DFT results

Cu₃PS₄ in Pmn2₁
functional: r2SCANh
V/N: 17.2 Å^3/atom
lab value: volume 17.52 Å³/atom (diffraction)

Pd2Tl in P63/mmc
functional: r²SCAN
V/N: 17.5 Å^3/atom

LiNH₂ in Fddd
functional: HSE06
V/N: 8.1 Å^3/atom
lab value: LiNH2 (I-4): volume 8.15 Å³/atom (diffraction)

Rb₂Hg₃Te₄ in P4₂/mcm
functional: r2SCAN+rVV10
V/N: 35.6 Å^3/atom